Simulation summary

LuPO4 (lutetium(III) phosphate) (space group P6222) / r²SCAN (remark: without LO-TO splitting) / top zone-centre optical mode: 1143 1/cm; vs expt.: LuPO4 (I41/amd): highest zone-centre phonon 1067 cm⁻¹ (295 K, micro-Raman)